First-principles data

r²SCAN0 predicts that tetragonal BiOBr (P4/nmm, #129) (r2SCAN+rVV10 optimized structure) has a calculated minimum direct band gap of 4.25 eV. As measured, BiOBr (P4/nmm) has a smallest direct gap of 3.0 eV (293 K, optical absorption).
G0W0@r²SCAN predicts that KNb₃O₈ (Cmcm, #63) (structure from r2SCAN relaxation) has a calculated minimum direct band gap of 4.80 eV.
PBE0 gives γ'-Bi₂MoO₆ a calculated minimum direct band gap of 4.77 eV.
r²SCANh gives columbite-type CaNb₂O₆ a calculated minimum direct band gap of 5.23 eV.
HSEsol gives γ-CsPbI3 (Pnma) a calculated minimum direct band gap of 2.16 eV.
HSE06 with spin-orbit coupling gives Cs₄Ge(P₂Se₆)₂ (Pca2₁, #29) (r2SCAN+rVV10 optimized structure) a calculated minimum direct band gap of 2.09 eV.
DD-RSH-CAM with spin-orbit coupling predicts that Na₂In₂SiS₆ (Cc, #9) (structure from r2SCAN relaxation) has a calculated minimum direct band gap of 4.45 eV. In experiments on it, the band gap is 3.27 eV (monoclinic).
RPBE predicts that SrBi2Nb2O9 (Cmc21) has a calculated minimum direct band gap of 2.95 eV. In experiments on it, the band gap is 3.43 eV (powder, UV-visible absorption edge).